First-principles data

Fe$_{2}$Co$_{3}$Pd (P4mm, #99)
functional: r2SCAN meta-GGA
E$_{form}$: -0.05 eV per atom

LaAgOSe (P4/nmm, #129), +1% uniaxial strain along [001]
functional: GGA-PBEsol
remark: doubtful
average ε$_{∞}$: 7.886
directionally averaged long-wavelength refractive index: 2.808

B20 NiSi (P213), -2.4% uniaxial strain along [111]
functional: r2SCAN meta-GGA
remark: without LO-TO splitting
highest-frequency Γ mode without LO–TO splitting: 401 cm^-1
measured: NiSi (Pnma): highest zone-centre phonon 398 cm⁻¹ (film, Raman scattering at room temperature)

ZrWB$_{4}$ (Immm, #71)
functional: r2SCAN meta-GGA
min. optical phonon freq. at Γ (imag. as negative): 142.4 cm^-1

BiSb$_{3}$Te$_{6}$ (Cm, #8)
functional: DFT-LDA
remark: doubtful: it includes the strain energy of another functional's geometry
E$_{form}$: -0.10 eV per atom

Ni2CuGa (I4/mmm)
functional: PET-OMat-S (machine-learned potential)
V/N: 11.7 Å³ per atom

Fe$_{4}$HfSi$_{3}$ (P4/mmm, #123), -2% biaxial strain in the (001) plane
functional: r2SCAN meta-GGA
min. optical phonon freq. at Γ (imag. as negative): 180.3 cm^-1

InAl$_{5}$P$_{6}$ (P3m1, #156)
functional: PET-OMat-S (machine-learned potential)
min. optical phonon freq. at Γ (imag. as negative): 47.89 cm^-1
orientation-averaged phonon thermal conductivity at 300 K: 33.41 W/(m K)
κ$_{L}$ perpendicular to c at 300 K: 43.36 W/(m K)
κ$_{L}$,c(300 K): 13.52 W/(m K)
κ$_{l}$,avg (300 K, no isotope scattering): 33.45 W/(m K)

ZrRh$_{2}$Li (P4/mmm, #123), +3.6% shear strain between [110] and [001]
functional: r2SCAN meta-GGA
⟨d$_{NN}$⟩: 2.670 Å
smallest first-neighbour distance of zirconium: 2.670 Å
longest Zr bond length in the first coordination shell: 2.945 Å

diamond-cubic Ge
functional: DFT-LDA
remark: without LO-TO splitting
highest-frequency Γ mode without LO–TO splitting: 291 cm^-1
measured: highest zone-centre phonon 301 cm⁻¹ (diamond type, Raman scattering)

rocksalt PbSe, +2.25% shear strain between [110] and [001]
functional: GW (G0W0@HSE06)
computed direct gap E$_{g}$,dir: 0.931 eV
measured: unstrained PbSe (rocksalt, Fm-3m): smallest direct gap 0.29 eV (300 K)

HgPbS$_{2}$ (P$\bar{4}$m2, #115), at 1.5 GPa
functional: r2SCAN meta-GGA
remark: without LO-TO splitting
highest-frequency Γ mode without LO–TO splitting: 263 cm^-1